Computed values

Within r2SCAN+U, VCrO4 [No. 31] is found to have an average volume per atom of 9.9 A^3/atom. Experimentally, VCrO4 (Cmcm) has a volume of 11.38 Å³/atom (diffraction).